First-principles data

| formula | space group | case | theory | remark | result | measured |
|---|---|---|---|---|---|---|
| Mg2Pd intermetallic | #141 | neutral Mg-site vacancy (6-fold site), 48-atom cell | DFT (PBEsol) | - | density of electronic states g(E) within roughly 0.4 eV on either side of the Fermi level 0.391 states/eV per atom | - |
| MgPtCuIn intermetallic | #216 | - | DFT (r2SCAN) | - | enthalpy of formation -0.46 eV/atom | - |
| YPtSn | P31m | Ta substituting for Y, 1 in 9 | DFT (PBEsol) | - | substitution energy E_sub 2.62 eV | - |
| Zr5P2S4 | #166 | - | HSE06+D3(BJ) | - | density of electronic states g(E) within roughly 0.4 eV on either side of the Fermi level 0.276 states/eV per atom | - |
| ordered In0.25Al0.75As0.125Sb0.875 | #156 | Pb dopant on an In site (next to 3 As and 1 Sb), 1 in 6 | DFT (r2SCAN) | doubtful | total spin moment per cell 0.250 μB; largest local magnetic moment (spin contribution) 0.027 μB | - |
| RbIF | I4/mmm | (101) surface, 8.1 Å film | r2SCAN+SOC | - | calculated min. direct gap 1.748 eV | - |
| manganese iron germanide MnFe6Ge6 | #191 | - | DFT (PBEsol) | - | V/N 12.8 Å³/atom | - |
| WNiRu3 intermetallic | #8 | - | DFT (r2SCAN) | - | V/N 13.5 Å³/atom | - |
| ordered In0.875Ga0.125P0.625As0.375 | #156 | neutral P-site vacancy (site 3 of 5), 48-atom cell, from the pure elements | r2SCAN+rVV10 | - | formation energy E_f 2.80 eV | - |
| RhB | P63/mmc | - | DFT (r2SCAN) | - | cell length a 3.364 Å; c-axis lattice parameter 4.130 Å | a = 3.309, c = 4.224 Å (hexagonal) |
| zirconium vanadium oxide ZrVO4 | #12 | - | DFT (PBEsol) | - | enthalpy of formation -2.89 eV/atom | - |
| BaZrO3 | I4/mcm | - | RS-DDH | - | calculated widest DOS gap near the Fermi level E_F 5.350 eV; calculated electronic gap between occupied and empty levels 5.350 eV | BaZrO3 (Pm-3m): band gap 5.1 eV (powder, UV-vis diffuse reflectance) |
| Cd3Zn3SSe5 | #1 | neutral native S interstitial, 24-atom cell, from the pure elements | PET-MAD-S 1.6 (machine-learned potential) | - | formation energy E_f 1.45 eV | - |
| Ta3W13 intermetallic | #38 | Hf dopant on a Ta site (next to 2 Ta and 6 W), 1 in 6 | DFT (PBEsol) | - | substitution energy E_sub 0.40 eV | - |
| ordered BaRuAs0.25P0.75 | #107 | - | hybrid DFT (HSE06) | - | density of electronic states g(E) within roughly 0.4 eV on either side of the Fermi level 0.449 states/eV per atom; formation energy referenced to the P4/nmm phases of BaRuP and BaRuAs 1.553 meV/atom | - |
| Ti3Ir2Zn3 | P-62m | (10-10) surface, 12.0 Å film | DFT (r2SCAN) | - | vacuum work function 4.08 eV | - |
| scandium silver telluride ScAgTe2 | #164 | (10-10) surface, 10.8 Å film | SOGGA | - | CBM depth below vacuum 4.56 eV | - |
| ordered Hf0.75Ti0.25S1.5Se0.5 | #8 | 2D sheet, 1 layer | HSE06+D3 | - | E_vac − E_VBM 6.46 eV | - |
| Mg4MnNi7 intermetallic | #20 | middle pair | HISS | doubtful: it includes the strain energy of another functional's geometry | pairwise interaction energy ΔE_int (positive = repulsive) 3.769 eV | - |
| Mg3Pd2In intermetallic | #123 | (110) surface, 8.7 Å film | DFT (PBEsol) | - | calculated bandgap 0.00 eV | - |
| Ir3Cu | P4/mmm | neutral Cu vacancy, 32-atom cell, Cu-rich | DFT-LDA | doubtful: it includes the strain energy of another functional's geometry | formation energy E_f 2.45 eV | - |
| LaPt2Zn2 | I4/mmm | Ga substituting for Zn, 10% Ga | DFT (r2SCAN) | - | cell length a 4.058 Å; c-axis lattice parameter 11.82 Å; avg. dopant–NN distance (8 neighbors) 2.723 Å; relative variation of the volume per atom 0.216 % | - |
| SiBi4Se7 | #164 | Ge dopant on a Bi site (site 1 of 2), 1 in 12 | DFT (r2SCAN) | doubtful: it includes the strain energy of another functional's geometry | substitution energy E_sub 0.52 eV | - |
| potassium lanthanum sulfide KLaS2 | #166 | - | hybrid DFT (HSE06) | - | enthalpy of formation -2.11 eV/atom | - |